At the MACE-MPA-0 (machine-learned potential) level, AuNiO2 [P6_3/mmc, no. 194] shows a volume of 11.9 Å³/atom.
According to OFR2, IrO2 [P4_2/mnm, no. 136] (uniaxial strain ε = -1% along [100]) has a volume of 10.7 Å³/atom. When unstrained IrO2 (P42/mnm) is measured, the volume is 10.68 Å³/atom (diffraction).
According to BEEF-vdW, HfZrNbTe6 [P3m1, no. 156] has a volume of 30.6 Å³/atom.
According to PBEsol, RuTiCN [Amm2, no. 38] has a volume of 9.6 Å³/atom.
At the r²SCAN level, In2Ga2Sb3As [P3m1, no. 156] shows a volume of 30.5 Å³/atom.
At the HSE06 level, YLu3Zr2P6 [Amm2, no. 38] (biaxially strained by +0.75% in the (010) plane) shows a volume of 20.5 Å³/atom.
At the rVV10 level, InSbSe2Te [Cm, no. 8] shows a volume of 29.4 Å³/atom.
At the PET-MAD-S 1.6 (machine-learned potential) level, Zn4SSeTe2 [I-42m, no. 121] shows a volume of 24.7 Å³/atom.
According to r²SCAN, Al7Sn3 [C2/m, no. 12] has a volume of 19.5 Å³/atom.
According to rev-vdW-DF2, TlCl2Br [Cm, no. 8] has a volume of 30.3 Å³/atom.
At the r²SCAN level, Cu3TaSe2STe [Cm, no. 8] shows a volume of 23.1 Å³/atom.
At the vdW-DF3-opt1 level, ordered In0.25Ga0.75Sb [P3m1, no. 156] shows a volume of 30.2 Å³/atom.
According to r²SCAN, TaMoW2 [P2/m, no. 10] has a volume of 16.2 Å³/atom.
According to rSCAN, RbNa2H3 [Immm, no. 71] (uniaxial strain ε = +0.75% along [001]) has a volume of 18.3 Å³/atom.
According to r²SCAN, Rb2CsKAg4S4 [C2/m, no. 12] (biaxially strained by -1% in the (100) plane) has a volume of 27.0 Å³/atom.
According to vdW-DF3-opt1, Sc3Ir3Co3Al2In [Imm2, no. 44] has a volume of 14.5 Å³/atom.
According to PET-OMAD-S (machine-learned potential), Ga2Al3P3Bi2 [Imm2] has a volume of 24.1 Å³/atom.
According to PBEsol, LaNbO4 [C2/m, no. 12] has a volume of 16.5 Å³/atom. Experiment gives LaNbO4 (C2/c) a volume of 13.95 Å³/atom (diffraction).
At the AM05 level, Zr2NbMoN4 [Pmm2, no. 25] shows a volume of 10.9 Å³/atom.
According to PET-OMat-S+D3(BJ) (machine-learned potential), RbCdSbBr3Cl3 [P1, no. 1] (uniaxial strain ε = -0.8% along [100]) has a volume of 33.2 Å³/atom.
At the r²SCAN level, In2Ga3P3As2 [R3m, no. 160] (biaxially strained by +1% in the (11-20) plane) shows a volume of 23.8 Å³/atom.
According to r2SCAN+SOC, SrLuCuS3 [Cmcm, no. 63] has a volume of 21.0 Å³/atom. Measurements on SrLuCuS3 (Cmcm) find a volume of 21.15 Å³/atom (298 K, diffraction).
According to TM, Hf4PtCu [P4/mmm] has a volume of 18.6 Å³/atom.
At the vdW-DF3-opt2 level, Na2HgSiS4 [I-42m, no. 121] shows a volume of 24.4 Å³/atom.
At the PBEsol level, BaSrCrTaO6 [F-43m] (at 2 GPa) (remark: not the ground state) shows a volume of 12.3 Å³/atom.
According to optPBE-vdW, VPd [Pmma, no. 51] (uniaxial strain ε = +0.75% along [100]) has a volume of 14.4 Å³/atom.
According to optB88-vdW, SrAg3Si2 [P6/mmm] has a volume of 20.6 Å³/atom.
According to OFR2, MgZn2Ga3 [Cmmm] has a volume of 16.2 Å³/atom.
At the HSE06 level, Nb2Mo3 [C2/m, no. 12] shows a volume of 16.2 Å³/atom.
At the PET-OMat-S+D3(BJ) (machine-learned potential) level, BiPTe2I2 [Pm, no. 6] shows a volume of 33.7 Å³/atom.
At the HSE06 level, Ba2Rh2Zn [R-3m, no. 166] shows a volume of 33.6 Å³/atom.
At the PBEsol level, Y3CdAl3Ge2 [P-62m] shows a volume of 20.4 Å³/atom.